Simulation summary

Compound & Symmetry & Method & Remark & Result & experiment \\
\hline
In₂Li₂SiS₆ & No. 9 & PBE0 & - & computed least direct gap 4.00 eV & band gap 3.61 eV \\
ZrSiO₄ & No. 141 & r²SCAN & of the electrons alone, at long wavelengths & refractive index 1.97; birefringence 0.0520 & refractive index 1.92 (zircon, visible light), size of the birefringence 0.059 (zircon, high-type zircon) \\
Sn₂Ga₂S₅ & No. 33 & revPBE+D3 & - & computed band gap 1.45 eV & Sn2Ga2S5 (orthorhombic): band gap 2.02 eV \\
V₂FeO₄ & No. 227 & vdW-DF3-opt2 & - & bulk modulus 190 GPa & - \\
HgPt & No. 123 & LAK & - & volume 19.1 Å³ per atom & volume 16.88 Å³/atom (diffraction) \\
hcp Tm & P63/mmc & LDA & - & lattice constant a 3.434 Å; lattice constant c 5.321 Å & a = 3.538, c = 5.555 Å \\
pyrite CoS₂ & - & HSE06+D3 & - & computed band gap 0.00 eV & band gap 0 eV (a metal, no gap) \\
MnPS3 & C2/m & MS2 & in its own antiferromagnetic order & net magnetic moment 0.00 μB per atom & - \\